First-principles data

When Fr1 Pd1 Se2 in Cmcm, No. 63 is calculated with r²SCAN (remark: without LO-TO splitting), the highest-frequency Γ mode without LO–TO splitting is 265 cm-1.
We ran r²SCAN on LaCuZnGa2 in I-4m2 and found that its density of states within about 0.2 eV of the Fermi energy is 0.378 states/eV per atom.
When Co1 In1 Sc2 in Cmmm, No. 65 is calculated with r²SCAN (remark: doubtful: it relaxed to a cell whose proportions differ from the given one's by over 8%), the density of states within about 0.4 eV of the Fermi energy is 0.430 states/eV per atom, the spin polarisation near the Fermi level is 8.52 % and the maximum local spin moment is 1.555 μ_B.
As measured, unstrained PtGe2 (Pnnm) has a volume of 17.39 Å³/atom (diffraction). We ran HISS on PtGe2 in Pnnm (-1% biaxial strain in the (001) plane) and found that its cell volume per atom is 17.1 Å³/atom.
When ordered In0.25Al0.75Sb0.25As0.75 in P3m1, No. 156 (+3% biaxial strain in the (10-10) plane, other dimensions held) is calculated with HSE, the calculated minimum direct band gap is 0.734 eV, the ΔE vs. the undeformed cell is 21.54 meV per atom and the half-trace of the in-plane stress tensor (compression negative) is 4.181 GPa.
We ran GGA-PBEsol on I1 O6 Rh1 Sr1 in P312, No. 149 and found that its cell volume per atom is 14.0 Å³/atom.
When Ga4 V2 Zr1 in I4/mmm, No. 139 is calculated with HSE, the ΔHf is -0.49 eV per atom.
We ran GGA-PBEsol on Al1 Cu1 Ni1 in Amm2, No. 38 and found that its bulk modulus is 134 GPa.
We ran OFR2 on Cs1 H6 Rb1 Si1 in F-43m, No. 216 and found that its ΔHf is -0.25 eV per atom.
We ran GGA-PBEsol on Co1 Ni3 Ta2 in R-3m, No. 166 and found that its cell volume per atom is 12.4 Å³/atom.
We ran GGA-PBEsol on silver aluminum ditelluride in I-42d, No. 122 (+1.6% uniaxial strain along [110]) and found that its min. optical phonon freq. at Γ (imag. as negative) is 31.64 cm-1.
We ran PET-OMat-S (machine-learned potential) on ordered In0.4Al0.6P0.4Sb0.6 in R3m, No. 160 (at 2 GPa) and found that its cell volume per atom is 27.5 Å³/atom.
When Mn3Ga2Al in Cmmm is calculated with mBEEF, the calculated band gap is 0.00 eV.
We ran GGA-PBEsol on Cu1 Ga4 In1 Se8 in P-42m, No. 111 (remark: without LO-TO splitting) and found that its highest-frequency Γ mode without LO–TO splitting is 277 cm-1.
When Ge5 Sn1 in I-4m2, No. 119 is calculated with r²SCAN, the D_calc is 5.382 g/cc, the mean nearest-neighbour (NN) spacing is 2.505 Å, the unit cell dimension a is 4.119 Å, the c is 17.53 Å and the mean distance d_avg of the 4 nearest atoms from the Sn site is 2.608 Å.
We ran PET-OMAD-S (machine-learned potential) on ordered CaSe0.25Te0.75 in Cmmm, No. 65 (remark: without LO-TO splitting) and found that its highest-frequency Γ mode without LO–TO splitting is 239 cm-1.
We ran B1WC on Nb1 Rb3 Se1 Te3 in R3m, No. 160 (-2.4% biaxial strain in the (0001) plane) and found that its calculated band gap is 2.02 eV.
When Ta5 V1 in P4/mmm, No. 123 is calculated with HSE, the calculated band gap is 0.00 eV.
When C2 Si1 W1 in Pmc21, No. 26 (on the lattice of TiSiC2) is calculated with r²SCAN, the mean nearest-neighbour (NN) spacing is 1.897 Å and the mean distance d_avg of the 5 nearest atoms from the W site is 2.203 Å.
We ran GGA-PBEsol on ordered Mg0.5Zn0.5SiP2 in I-4, No. 82 and found that its average electron effective mass is 0.33 m0.
We ran r²SCAN on Cs2 F5 Ni1 in P4/mmm, No. 123 (remark: doubtful) and found that its average electron effective mass is 9.20 m0.
When Cd6 S5 Se1 in P31m, No. 157 is calculated with SevenNet-0 (machine-learned potential), the bulk modulus is 50 GPa.
When VMo in Imma is calculated with r2SCAN+SOC, the cell volume per atom is 14.4 Å³/atom.
We ran r2SCAN+D3(BJ) on ordered HfS1.5Se0.5 in C2/m, No. 12 and found that its D_calc is 6.215 g/cc, its mean nearest-neighbour (NN) spacing is 2.550 Å, its unit cell dimension a is 16.00 Å, its cell parameter along the b axis is 3.664 Å, its c is 12.47 Å and its β (conventional cell) is 129.0 degrees.